Calculated properties

Formula & Symmetry & System & Theory & Remark & Result & expt. \\
\hline
KLiMgTe2 & I-4m2 & - & WC & - & hole mass (harmonic mean over directions) 0.657 m_e & - \\
BeCd$_{3}$S$_{2}$Se$_{2}$ & R3m & - & DFT (r2SCAN) & - & formation energy -0.79 eV/atom & - \\
Nb$_{3}$Ru$_{4}$Cu & I4/mmm & -3.6% biaxial strain in the (001) plane & hybrid DFT (HSE06) & - & volume 14.3 Å³/atom & - \\
thorium nitride bromide & P4/nmm & -1% biaxial strain in the (001) plane & DFT-LDA & doubtful: it relaxed to a cell whose proportions differ from the given one's by over 8% & volume 19.9 Å³/atom & - \\
AgAsO$_{3}$ & C2/m & - & r2SCAN-L & doubtful & hole mass (harmonic mean over directions) 0.892 m_e & - \\
PbMg$_{4}$S$_{3}$Se$_{2}$ & C2/m & - & DFT (PBEsol) & - & volume 20.3 Å³/atom & - \\
In$_{3}$BN$_{3}$P & P3m1 & +2% biaxial strain in the (11-20) plane & N12 & - & energy relative to the unstrained cell 9.701 meV/atom; mean in-plane stress, positive in tension 5.471 GPa & - \\
iron thiogallate & P$\bar{4}$2m & on the lattice of FeGa2Se4 & hybrid DFT (HSE06) & - & calculated band gap 2.11 eV & - \\
NaLaAuSb & F-43m & - & WC & - & hole mass (harmonic mean over directions) 0.466 m_e & - \\
SrPdO$_{3}$ & C2/m & +2% biaxial strain in the (010) plane, other dimensions held & hybrid DFT (HSE06) & - & calculated band gap 3.04 eV & - \\
arsenic & C2/m & - & HSE06+D3(BJ) & - & density of states within about 0.4 eV of the Fermi level 0.071 states/eV per atom; highest zone-centre vibration of the computed cell 264.6 cm⁻¹ & - \\
hexagonal indium nitride & - & - & DFT (PBEsol) & - & volume 15.4 Å³/atom & volume 15.39 Å³/atom (diffraction) \\